Computed values

InGaAl2P3As (Pm, no. 6) by PET-OMat-S+D3(BJ) (machine-learned potential) => Ga2Al2P3As–In2Al2P3As mixing energy (Pm endmembers as reference) 1.421 meV/atom
FeB-type ZrSi by LDA (remark: doubtful: it includes the strain energy of another functional's geometry) => enthalpy of formation -1.0 eV atom⁻¹ [measured: formation enthalpy -37 kcal/mol (FeB type, 298 K)]
MoSeTe (P-3m1, no. 164), sheet, 1L by LDA (remark: doubtful) => ionization energy 5.8 eV
Si5Ge3 (P-43m, no. 215) by PBEsol => atomic volume 21 A^3/atom
MgSn3O4 (Cm, no. 8), sheet, 1L by PBE+D3(BJ) (remark: doubtful) => ionization energy 3.4 eV
RuCuAl4 (P4/nmm, no. 129), (100) surface plane, film 4.1 angstroms in thickness by PBE => average nearest-neighbor distance 2.440 Å, z_max − z_min of the slab's atomic positions 2.183 Å, shortest interatomic distance 2.393 Å
face-centered cubic Al by revPBE => DOS within ~0.4 eV of EF 0.415 states/eV per atom, ħω_p (directional average) 12.40 eV, orientation-averaged ρλ product 5.041 10⁻¹⁶ Ω m² [measured: plasma energy 12.5 eV (298 K, intraband Drude strength, optical), product of resistivity and mean free path 7.6 10⁻¹⁶ Ω m² (single crystal, by Fuchs' model, residual resistivity against thickness)]
Y2Al3SnSi (Cm, no. 8) by PBEsol => enthalpy of formation -0.5 eV atom⁻¹
In2GaAlS6 (R3, no. 146), Mo-for-In substitution (Mo_In) (site 1 of 2), 1/6 substitution by PBE0 (remark: doubtful: the moment doesn't fit the electron count, so bands are partly filled on this k-mesh) => computed max. energy gap near EF 0.401 eV, computed E_LUMO − E_HOMO 0.000 eV, net spin magnetization integrated over the cell 1.5 Bohr magnetons, maximum site-projected spin moment 1.422 Bohr magnetons
SnGeS2, Al substituting for Sn in a sheet, 25% Al by HSE06@PBE (remark: doubtful) => computed max. energy gap near EF 0.650 eV
MgZnO2 (C2/m, no. 12), (010) surface plane, film 7.5 angstroms in thickness by PBEsol => computed direct gap Eg,dir 0.906 eV [measured: MgZnO2 (alloy, P63mc): band gap 4.5 eV (film)]
SnGeSeTe (R3m, no. 160), (11-20) surface plane, film 8.3 angstroms in thickness by PBEsol => surface energy 0.3 J/m2
ZrTi4N5 (R-3m), B substituting for N (site 1 of 3), 1 in 20 by r2SCAN => a-axis length 3.053 Å, lattice parameter c 37.46 Å, average bond length at the dopant site (6 nearest neighbors) 2.148 Å, relative change in volume per atom 0.847 %
TiZrGeSi3 (C222, no. 21) by r2SCAN => atomic volume 16 A^3/atom
BaSrZr2O6 (Cmcm, no. 63) by PBE => atomic volume 15 A^3/atom
BeZn2S2Se (Imm2, no. 44), (010) surface plane, film 11.1 angstroms in thickness by revPBE+D3(BJ) (remark: doubtful: it includes the strain energy of another functional's geometry) => surface energy 0.8 J/m2
GaSb, (10-10) film, roughly 8 angstroms thick by PBE0@PBE => E_vac − E_CBM 3.4 eV
Al2PAs (R3m, no. 160), (11-20) surface plane, film 5.9 angstroms in thickness by LDA => ionization energy 5.6 eV
InS (P6_3/mmc, no. 194), sheet, 1L by r2SCAN => E_vac − E_CBM 4.3 eV
Ti3MoAl8 (Amm2, no. 38), neutral Ti on the Al site (Ti_Al) (next to 8 Al, 2 Mo and 2 Ti), 36 atoms/cell by r2SCAN => mean outward relaxation of the nearest neighbours around the defect 0.003 Å, maximum host-atom displacement Δr_max 0.137 Å
CdHg2ZnS4 (Cm), (010) surface, 6.2 Å film by HSE06@PBE => E_vac − E_CBM 4.3 eV
Ga4AlSb5 (R3m, no. 160), (11-20) surface plane, film 8.7 angstroms in thickness by PBE (remark: doubtful: it includes the strain energy of another functional's geometry) => surface energy 0.4 J/m2
CaSb2 (P21/m), (010) surface, 8.6 Å film by r2SCAN => electron work function 4.0 eV
WSSe (P-6m2, no. 187), Bi-for-W substitution (Bi_W) (next to 6 S), 1/8 substitution by optB88-vdW (remark: doubtful: it includes the strain energy of another functional's geometry) => substitution energy 5.3 eV